Calculated properties

| Compound | Symmetry | System | Functional | Remark | Volume [Å³/atom] | measured |
|---|---|---|---|---|---|---|
| wurtzite boron nitride | - | - | DFT (LDA) | - | 5.8 | BN (F-43m): volume = 5.91 Å³/atom (diffraction) |
| ordered Zr0.5Hf0.5O2 | P21/m | - | DFT (PBEsol) | - | 11.5 | - |
| ordered Cs0.5Li0.5Te | P63/mmc | - | MACE-MPA-0 (machine-learned potential) | - | 42.4 | - |
| NbMo3Se8 | Pmm2 | - | PBE+D3(BJ) | - | 19.9 | - |
| TaMoCSi | R3m | - | DFT (PBEsol) | - | 13.3 | - |
| gold | Fm-3m | - | revTPSS | - | 17.0 | volume = 16.96 Å³/atom (diffraction) |
| CoCu2Al | P4/mmm | - | MACE-MPA-0 (machine-learned potential) | - | 12.1 | - |
| SnTeO4 | Cmmm | - | PET-OMat-S (machine-learned potential) | - | 13.8 | - |
| NaBiS2 | P4/mmm | - | PW91 | - | 23.3 | - |
| SnGeSiN4 | Pm | biaxially strained by -3.6% in the (100) plane | DFT (PBEsol) | - | 12.4 | - |
| SnGeSiO6 | P2 | - | DFT (PBEsol) | - | 17.3 | - |
| ordered Y3In0.5Al0.5N4 | C2/m | uniaxial strain ε = -0.75% along [100] | DFT (r2SCAN) | - | 13.5 | - |
| InGaO3 | Cm | uniaxial strain ε = +0.75% along [010] | PET-OMat-S (machine-learned potential) | - | 12.8 | unstrained InGaO3 (P63/mmc): volume = 11.42 Å³/atom (diffraction) |
| Sr2HfTiO6 | I4/m | +2.4% biaxial strain in the (001) plane | DFT (PBEsol) | - | 13.0 | - |
| AuCu3Sn4 | C2/m | - | PW91 | - | 20.4 | - |
| CdCoCl4 | C2/m | -1.2% biaxial strain in the (100) plane | rev-vdW-DF2 | - | 22.2 | - |
| Sr2HfZrO6 | Pmm2 | - | MACE-MPA-0 (machine-learned potential) | - | 14.6 | - |
| CrPd3Co2O6 | C2/m | - | PET-OMat-S (machine-learned potential) | - | 10.9 | - |
| K3TiF7 | P4/mbm | - | DFT (PBE) | - | 17.0 | - |
| ordered In0.8Ga0.2As0.4Sb0.6 | R3m | - | DFT (LDA) | - | 30.3 | - |
| TaMoSSe3 | P3m1 | -0.5% biaxial strain in the (0001) plane | PBE+D3(BJ) | - | 19.7 | - |
| CrNiTi2O6 | R3 | - | PET-OMat-S (machine-learned potential) | not the ground state | 10.7 | - |
| GeSi2C3 | P63mc | - | DFT (PBEsol) | - | 10.9 | - |
| AgSbSe2 | P3m1 | at 4 GPa | DFT (LDA) | - | 26.1 | - |
| In2Ga2N3As | Pm | uniaxial strain ε = +0.75% along [100] | GFN1-xTB (tight binding) | - | 17.0 | - |
| ordered Ge0.75Si0.25 | P3m1 | biaxially strained by +0.75% in the (0001) plane | rSCAN | - | 22.4 | - |
| Si5C4Ge | P3m1 | at 8 GPa | GFN1-xTB (tight binding) | - | 12.8 | - |
| ordered In0.5Ga0.5N | P3m1 | - | DFT (r2SCAN) | - | 13.5 | - |
| ordered Cd0.5Zn0.5S0.5Se0.5 | P3m1 | - | DFT (PBEsol) | - | 23.5 | - |
| ordered Mg0.5Cd0.5Se | R3m | - | SevenNet-0+D3(BJ) (machine-learned potential) | - | 27.3 | - |
| NaZnAs | P4/nmm | - | DFT (r2SCAN) | - | 20.2 | - |
| Hf3N2O3 | Cmcm | at 2 GPa | PET-OMat-S (machine-learned potential) | - | 13.9 | - |